Simulation summary

Compound & Symmetry & System & Theory & Result & observed \\
\hline
PdAg$_2$O$_2$ & Immm & - & DFT-r2SCAN & a-axis length 3.014 Å; unit-cell edge length b 4.556 Å; lattice parameter c 9.936 Å; theoretical density 8.620 g/cm^3; average nearest-neighbor distance 2.140 Å; minimum distance between any two atoms 2.047 Å & a = 3.008, b = 4.555, c = 9.898 Å (diffraction, on the paper's own axes) \\
KSn2Cl5 & I4/mcm & In substituting for Sn, 12.5% In & DFT-r2SCAN & a-axis length 8.059 Å; lattice parameter c 14.03 Å; average distance from the dopant site to its 2 nearest neighbors 2.564 Å; lattice volume change on a per-atom basis 0.569 % & - \\
TiNbH4 & R-3m & - & DFT-PBEsol & a-axis length 3.149 Å; lattice parameter c 15.40 Å & - \\
NbTaO$_5$ & C2/m & - & DFT-PBE & a-axis length 8.926 Å; unit-cell edge length b 6.737 Å; lattice parameter c 8.607 Å & - \\
hexagonal WC & P-6m2 & B substituting for C, under -1.5% of biaxial strain in the (0001) plane, 1 in 18 & DFT-PBEsol & a-axis length 2.858 Å; lattice parameter c 2.855 Å; average distance from the dopant site to its 6 nearest neighbors 2.197 Å; lattice volume change on a per-atom basis 0.282 % & - \\
Hg$_2$MnS$_3$ & I$\bar{4}$m2 & substitutional Tl on the Hg site, on 1 of 8 sublattice sites & DFT-PBEsol & a-axis length 4.041 Å; lattice parameter c 17.36 Å; average distance from the dopant site to its 4 nearest neighbors 2.670 Å; lattice volume change on a per-atom basis 1.514 % & - \\
Sc3GaAl2N6 & P1 & Hg substituting for Al (site 1 of 2), 1 in 4 & DFT-PBEsol & a-axis length 3.463 Å; unit-cell edge length b 4.690 Å; lattice parameter c 9.334 Å; average distance from the dopant site to its 4 nearest neighbors 2.238 Å; lattice volume change on a per-atom basis 1.946 % & - \\
InScO$_3$ & R$\bar{3}$ & - & DFT-PBEsol & a-axis length 5.418 Å; lattice parameter c 14.37 Å; theoretical density 5.667 g/cm^3; average nearest-neighbor distance 2.075 Å; mean interatomic distance between scandium and its 6 nearest neighbouring atoms 2.124 Å & - \\